Formula & Space group & Case & Method & Remark & Result & expt. \\
\hline
SeO2 & Ama2 & - & r2SCAN & - & electronic permittivity by r2SCAN 3.78 & - \\
CsSrI3 & Cmcm & - & r2SCAN & - & formation energy -1.92 eV/atom & - \\
AlZrTe & P4/nmm & - & r2SCAN & - & density 6.06 g/cm³; energy above competing phases 153 meV/atom; cohesive energy 4.53 eV/atom; states at Fermi level 0.44 per eV per atom & - \\
TaCuS$_3$ & P$\bar{1}$ & - & HSE06 & - & calculated least direct gap 1.10 eV & TaCuS3 (Pnma): band gap = 1.24 eV (photoluminescence) \\
Cu$_{35}$NiGe$_4$ & Pmm2 & - & PBEsol & - & density 9.16 g/cm³; energy above competing phases 22 meV/atom; states at Fermi level 0.31 per eV per atom & - \\
KRhSe2 & R-3m & - & HSE06 & - & calculated band gap 1.81 eV & - \\
LaTl$_2$P$_2$S$_7$ & C2/m & (20$\bar{1}$) surface & r2SCAN+rVV10 & - & semilocal electron affinity 3.30 eV; semilocal ionisation energy 5.69 eV & - \\
CaTe$_2$O$_5$ & P4$_2$/nbc & (102) surface & r2SCAN & - & surface energy 0.59 J/m2 & - \\
Zr$_2$Sc$_2$N$_3$ & C2/m & - & r2SCAN & - & shear modulus 116 GPa; Young's modulus 285 GPa & - \\
Sr11P6O2 & P-4m2 & (201) surface & r2SCAN & may be polar & surface energy 0.75 J/m2 & - \\
TaHfBaNaO$_6$ & F$\bar{4}$3m & (110) surface & r2SCAN & - & surface energy 1.47 J/m2 & - \\
AuHf & Cmcm & (111) surface & r2SCAN & - & work function 4.17 eV & - \\
Ti$_2$Cr$_2$N$_5$ & C2/m & - & r2SCAN & - & calculated band gap 0.45 eV & - \\
RuB & P-6m2 & - & r2SCAN & - & shear modulus 193 GPa; Young's modulus 484 GPa & - \\
NaCaSbTe3 & Imm2 & - & HSE06 with spin-orbit coupling & - & calculated band gap 0.25 eV & - \\
CoHf$_3$Si$_3$ & Cmcm & - & r2SCAN & - & density 10.23 g/cm³; energy above competing phases 1 meV/atom; cohesive energy 6.25 eV/atom; states at Fermi level 0.27 per eV per atom & - \\